crystal & symmetry & system & theory & remark & result & measured \\
\hline
GeSi$_2$O$_6$ & No. 21 & +1% uniaxial strain along [010] & PET-OMAD-S (machine-learned potential) & - & volume 14.7 Å³ per atom & - \\
ordered InP$_{0.5}$Sb$_{0.5}$ & No. 156 & - & SevenNet-l3i5 (machine-learned potential) & - & shear modulus (Hill average) 18.55 GPa; Young's modulus (Hill average) 48.65 GPa; elastic constant C11 67.16 GPa; elastic constant C12 30.92 GPa; elastic constant C13 27.59 GPa; elastic constant C33 80.72 GPa & - \\
SiO$_2$ & No. 227 & +0.5% biaxial strain in the (111) plane & PET-OMAD-S+D3(BJ) (machine-learned potential) & without LO-TO splitting & highest zone-center phonon 1178 cm⁻¹ & unstrained SiO2 (rutile (stishovite), P42/mnm): highest zone-centre phonon 967 cm⁻¹ (Raman scattering) \\
ordered Al$_{0.5}$Ga$_{0.5}$BN$_2$ & No. 38 & +2% uniaxial strain along [001] & r²SCAN & - & volume 8.3 Å³ per atom & - \\
BAl5P6 & Cm & - & rSCAN & - & hole mass (harmonic mean over directions) 0.419 m_e & - \\
ordered Ga$_{0.5}$Al$_{0.5}$P & No. 160 & - & LDA & - & volume 19.9 Å³ per atom & - \\
Li$_2$Co$_3$VO$_8$ & No. 166 & - & GGA-PBE & - & calculated smallest direct gap 0.301 eV & - \\
ZnFe$_2$HfO$_6$ & No. 146 & +0.75% shear strain between [0001] and [11-20] & GGA-PBE & doubtful: differences from other cells or methods may come from unequal k-meshes, smearings or other settings & largest spin moment on one atom 3.515 μB & - \\
zinc-blende GaP & No. 216 & +2% uniaxial strain along [110], other dimensions held & LDA & without LO-TO splitting & highest zone-center phonon 364 cm⁻¹ & unstrained GaP (F-43m): highest zone-centre phonon 366 cm⁻¹ (300 K, infrared reflectivity) \\
GeTi3O8 & P-4m2 & - & GGA-PBE & - & static dielectric constant 32.3 & - \\
CsGaOSe & No. 25 & - & MACE-MPA-0 (machine-learned potential) & - & lowest optical phonon at the zone centre (negative if imaginary) 31.14 cm⁻¹ & - \\
2H-SiC & P63mc & - & GGA-PBE & - & calculated band gap 2.28 eV & band gap 3.3 eV (2H, indirect) \\
ZrPb$_2$O$_6$ & No. 21 & - & GGA-PBE & - & density 4.178 g/cm³; mean distance to the nearest neighbour 2.007 Å; lattice constant a 6.329 Å; lattice constant b 10.99 Å; lattice constant c 6.876 Å; mean distance from the Pb site to its 4 nearest neighbours 2.073 Å & - \\
ordered Ba$_{0.5}$Sr$_{0.5}$HfO$_3$ & No. 123 & -2% biaxial strain in the (100) plane & GGA-PBEsol & - & lattice constant c 8.084 Å; density 8.270 g/cm³; mean distance to the nearest neighbour 2.196 Å; shortest distance from Ba to its first shell of neighbours 2.902 Å; longest distance from Ba to its first shell of neighbours 2.936 Å; strain normal to the (100) plane 0.974 % & - \\
InAl$_2$As$_3$ & No. 156 & - & SevenNet-l3i5 (machine-learned potential) & - & bulk modulus 59 GPa & - \\
hexagonal close-packed Ru & - & at 8 GPa & GFN1-xTB (tight binding) & - & lowest optical phonon at the zone centre (negative if imaginary) 170.3 cm⁻¹ & - \\
Fe$_4$CdB$_4$Pb & No. 65 & at 8 GPa & GGA-PBE & - & density of states within about 0.2 eV of the Fermi level 0.526 states/eV per atom; spin polarisation near the Fermi level 3.86 %; largest spin moment on one atom 1.107 μB & - \\
ordered Si$_{0.5}$Ge$_{0.5}$ & No. 156 & +1.5% uniaxial strain along [0001] & GFN1-xTB (tight binding) & doubtful: the gap is so narrow that the bands may be crossed or inverted & calculated band gap 0.13 eV & Si0.5Ge0.5 (alloy, amorphous): optical gap 1.45 eV (film, hydrogenated a-Si,Ge:H, about 50 at.% Ge, glow discharge, Tauc plot) \\
ordered TiSi$_{0.5}$Ge$_{0.5}$N$_2$O & No. 1 & -0.5% biaxial strain in the (001) plane & GGA-PBEsol & - & energy relative to the unstrained cell 0.462 meV/atom; mean in-plane stress, positive in tension -0.705 GPa & - \\
MoReS2Te2 & P-6m2 & - & r²SCAN+D3(BJ) & - & volume 21.6 Å³ per atom & - \\
CdSnO$_2$ & No. 74 & - & PBE+D3(BJ) & - & electron effective mass 0.82 electron masses & - \\
ScPb2NbO6 & Amm2 & -1% biaxial strain in the (001) plane & MS2 & - & hole mass (harmonic mean over directions) 0.561 m_e; energy relative to the unstrained cell 2.484 meV/atom; mean in-plane stress, positive in tension -2.633 GPa & - \\
V4Ag5 & I4/mmm & - & GGA-PBE & - & density of states within about 0.2 eV of the Fermi level 0.656 states/eV per atom & - \\
TiTaCAl & No. 160 & +1.5% uniaxial strain along [11-20] & GGA-PBE & - & lattice constant c 21.03 Å; density 7.700 g/cm³; mean distance to the nearest neighbour 2.323 Å; shortest distance from C to its first shell of neighbours 2.105 Å; longest distance from C to its first shell of neighbours 2.190 Å; mean transverse strain -0.347 % & - \\
SnSi3Ge4 & Cm & -0.75% biaxial strain in the (100) plane & GFN1-xTB (tight binding) & - & calculated band gap 0.00 eV & - \\
NaMn$_7$O$_7$F & No. 156 & +1.6% uniaxial strain along [0001] & r²SCAN & not the ground state & magnetic moment 2.19 μB per atom & - \\
ScAu2CrO4 & P-3m1 & - & MACE-MPA-0 (machine-learned potential) & - & shear modulus (Hill average) 46.33 GPa; Young's modulus (Hill average) 124.1 GPa; elastic constant C11 181.5 GPa; elastic constant C12 80.10 GPa; elastic constant C13 90.21 GPa; elastic constant C33 316.7 GPa & - \\
ordered InSe$_{0.5}$S$_{0.5}$ & No. 160 & -1.5% uniaxial strain along [0001] & LDA & without LO-TO splitting & highest zone-center phonon 269 cm⁻¹ & - \\
In8P3As5 & Pm & Pm order with 33% unlike pairs & MACE-MPA-0 (machine-learned potential) & - & energy relative to the Pm order with 46% unlike pairs 0.459 meV/atom & - \\
YCo$_4$Ni & No. 187 & - & SevenNet-0 (machine-learned potential) & - & volume 13.8 Å³ per atom & - \\
TiRuO$_4$ & No. 65 & -3% biaxial strain in the (100) plane & PET-OMat-S (machine-learned potential) & - & volume 10.3 Å³ per atom & - \\
ordered Hg$_{0.25}$Cd$_{0.75}$S$_{0.75}$Se$_{0.25}$ & No. 156 & - & optB88-vdW & - & elastic constant C44 11.66 GPa; Poisson's ratio (Hill average) 0.386; longitudinal speed of sound in a polycrystal 3.703 km/s; transverse speed of sound in a polycrystal 1.597 km/s; elastic Debye temperature 178.7 K & - \\